First-principles data

Within PET-MAD-S 1.6 (machine-learned potential), tetragonal Ta₂MoAlN₂ (space group P4/nmm, tetragonal) is found to have a GH of 115.4 GPa, a polycrystalline Young's modulus (Hill) of 296.3 GPa, an elastic modulus C11 of 409.5 GPa, an elastic modulus C12 of 217.1 GPa, an elastic modulus C13 of 174.1 GPa and an elastic modulus C33 of 233.2 GPa. Within PBEsol, rhombohedral Mg₅ZnTe₃Se₃ (space group R3, rhombohedral) is found to have a static dielectric constant ε0 of 8.3. Within DD-RSH-CAM, Th3P4-type zirconium(IV) nitride (+1% (110) biaxial strain, out-of-plane dimension fixed) is found to have a computed E_gap of 1.54 eV. As measured, unstrained Zr3N4 (cubic Th3P4 type, I-43d) has a band gap of 1.6 eV (direct; spectroscopy combined with theory, soft X-ray spectroscopy). Cd4Zn2Se5Te (space group P3m1) was studied in PBEsol, where its minimum optical phonon frequency ω_min at the Γ point (imaginary modes negative) equals 21.51 1/cm. rhombohedral MgCd₃S₄ (space group R3m, rhombohedral) ((101̄0) biaxial strain, ε = -1.5%) was studied in PBEsol, where its atomic volume equals 23.8 Å^3/atom. stibnite antimony trisulfide (space group Pnma, orthorhombic) was studied in PET-OMat-S+D3(BJ) (machine-learned potential), where its atomic volume equals 23.4 Å^3/atom. When it is measured, the volume is 24.25 Å³/atom (173 K, diffraction). Within mBEEF, tetragonal Ta₃Nb₅ (space group P4/mmm, tetragonal) is found to have a formation energy per atom of 0.00 eV/atom. rhombohedral CrMoSi₃C₅ (space group R3m, rhombohedral) was studied in r2SCAN, where its density of states within about 0.2 eV of the Fermi energy equals 0.133 states/eV per atom, its spin polarization near the Fermi level equals 15.38 % and its largest local magnetic moment (spin contribution) equals 1.962 μB.